Simulation summary

According to r2SCAN, LuLiSSe (R-3m) has a wavenumber of the lowest-lying optical phonon at the Brillouin zone centre (negative if imaginary) of 62.53 cm⁻¹, a mean electronic dielectric constant ε_∞ of 5.728, a static refractive index n(0) averaged over directions of 2.393 and a signed birefringence (n_ε − n_ω) of -0.076.
According to r2SCAN, Al8PAs7 (R3m) (remark: without LO-TO splitting) has an ω_max(Γ) of 449 cm⁻¹.
According to PBEsol, CsCl-type RuSi (Pm-3m) (-3.6% uniaxial strain along [111]) has an atomic volume of 12 Å³/atom.
According to r2SCAN, CoNi3 (#166) (+2.4% equibiaxial strain in (0001)) has a unit-cell parameter a of 2.512 Å, a lattice parameter c of 23.96 Å, a mass density of 8.941 g cm⁻³, an average distance from each atom to its closest neighbor of 2.466 Å, a smallest first-neighbour distance of cobalt of 2.464 Å and a distance from Co to its farthest first-shell neighbor of 2.512 Å.
According to SevenNet-l3i5 (machine-learned potential), CoAlSb (#216) has an atomic volume of 17 Å³/atom.
At the PBEsol level, LiAl2 (#225) shows a DOS near E_F (about ±0.2 eV) of 0.371 states/eV per atom and a mean magnitude of the group velocity on the Fermi surface of 11.06 10⁵ m/s.
According to r2SCANh+SOC, wurtzite cadmium telluride (#186) (+1% equibiaxial strain in (11-20)) has a computed E_g (direct) of 1.385 eV, a ΔE vs. the undeformed cell of 1.382 meV/atom and an avg. in-plane stress (+ = tension) of 0.634 GPa. Experiment gives CdTe (P63mc) a band gap of 1.47 eV (film, UV-Vis absorption).
According to r2SCAN, Sr4RuN4 (#15) has a formation energy of -0.6 eV atom⁻¹.